Formula  Symmetry  System  observed  Method  Volume [Å³/atom]
PbSnF4  P4/mmm, #123  -  -  r2SCAN meta-GGA  16.9
SrCaScGaO5  Cm, #8  -  -  HSEsol  13.2
ZrNi4Cd  F-43m, #216  -  -  r2SCAN meta-GGA  13.3
SnTe  Pnma, #62  -  SnTe (Fm-3m): volume 31.45 Å³/atom (diffraction)  r2SCAN+rVV10  32.4
Ni5Zn3In2  C2/m  -  -  r2SCAN meta-GGA  13.1
CaSc2ThHfN5  Cm, #8  -  -  r2SCAN meta-GGA  13.3
Sm4Re3Al5  C2, #5  NSP calculation  -  r2SCAN meta-GGA  19.9
RbKHf6Ti9C12O6  P-6c2  -  -  r2SCAN meta-GGA  12.3
fergusonite LaNbO4  -  -  volume 13.85 Å³/atom (diffraction)  r2SCAN meta-GGA  14.0
ZnSiO3  Cmme, #67  -  ZnSiO3 (C2/c): volume 11.05 Å³/atom (diffraction)  HSE06 hybrid DFT  14.0
PbO  R-3, #148  -  PbO (P4/nmm): volume 19.65 Å³/atom (30 K, diffraction)  HSE06 hybrid DFT  25.6
Sc2Mo6O21  R-3  -  -  r2SCAN meta-GGA  16.1